{"formula": "Eu2BiAs", "sg": "R-3m", "xc": "r²SCAN", "largest atomic magnetic moment [μB]": 6.66, "magnetization [T]": 0.00, "magnitude of the spin polarization at the Fermi level [%]": 0.0, "energy change from FM to the most stable non-FM ordering [meV per magnetic atom]": -21}
{"formula": "NpGeO4", "sg": "I41/amd", "xc": "GGA-PBE", "largest atomic magnetic moment [μB]": 2.64, "magnetization [T]": 0.42, "energy change from FM to the most stable non-FM ordering [meV per magnetic atom]": 11}
{"formula": "Cr2TeO6", "sg": "P4_2/mnm", "experimental value": "ordered moment 2.45 μB (powder, for Cr, 4.2 K, neutron diffraction)", "xc": "r²SCAN+rVV10", "largest atomic magnetic moment [μB]": 2.35, "magnetization [T]": 0.00, "energy change from FM to the most stable non-FM ordering [meV per magnetic atom]": -39}
{"formula": "Cs4Cr6S7", "sg": "Pm", "xc": "r²SCAN+rVV10", "largest atomic magnetic moment [μB]": 3.06, "magnetization [T]": 0.00}
{"formula": "La2TiVO6", "sg": "R-3", "xc": "r²SCAN", "largest atomic magnetic moment [μB]": 1.86, "magnetization [T]": 0.00, "energy change from FM to the most stable non-FM ordering [meV per magnetic atom]": -41.3}
{"formula": "Li2PtIrTe4", "sg": "P-3m1", "xc": "r²SCAN", "largest atomic magnetic moment [μB]": 0.23, "magnetization [T]": 0.00, "magnitude of the spin polarization at the Fermi level [%]": 0.0, "energy change from FM to the most stable non-FM ordering [meV per magnetic atom]": -2}
{"formula": "Rb2FeCrBr6", "sg": "P2/m", "xc": "r²SCAN+U+rVV10", "largest atomic magnetic moment [μB]": 3.63, "magnetization [T]": 0.00, "energy change from FM to the most stable non-FM ordering [meV per magnetic atom]": -5.1}
{"formula": "CrSbSe3", "sg": "Pnma", "experimental value": "saturation moment per atom 0.6 μB (polycrystal, saturation magnetisation by VSM at 1.8 K)", "xc": "r²SCAN", "largest atomic magnetic moment [μB]": 2.93, "magnetization [T]": 0.29, "energy change from FM to the most stable non-FM ordering [meV per magnetic atom]": 2}
{"formula": "EuCuBi", "sg": "P63/mmc", "experimental value": "saturation moment per atom 2.43 μB (hexagonal ZrBeSi-type, single crystal, in a saturating field, along c, 2 K, isothermal magnetisation up to 16 T)", "xc": "r²SCAN+rVV10", "largest atomic magnetic moment [μB]": 6.89, "magnetization [T]": 1.06, "magnitude of the spin polarization at the Fermi level [%]": 95, "energy change from FM to the most stable non-FM ordering [meV per magnetic atom]": 6}
{"formula": "CoGe(BO3)2", "sg": "R-3", "xc": "r²SCAN+U", "remark": "the magnetic order is undecided", "largest atomic magnetic moment [μB]": 2.66, "magnetization [T]": 0.40, "energy change from FM to the most stable non-FM ordering [meV per magnetic atom]": 0.0}
{"formula": "NaNi2TeO6", "sg": "Ama2", "xc": "r²SCAN+rVV10", "largest atomic magnetic moment [μB]": 1.62, "magnetization [T]": 0.00, "energy change from FM to the most stable non-FM ordering [meV per magnetic atom]": -4}
{"formula": "LiSc2NiSi2", "sg": "P-62m", "xc": "r²SCAN", "remark": "the magnetic order is undecided", "largest atomic magnetic moment [μB]": 0.28, "magnetization [T]": 0.05, "magnitude of the spin polarization at the Fermi level [%]": 1, "energy change from FM to the most stable non-FM ordering [meV per magnetic atom]": 2}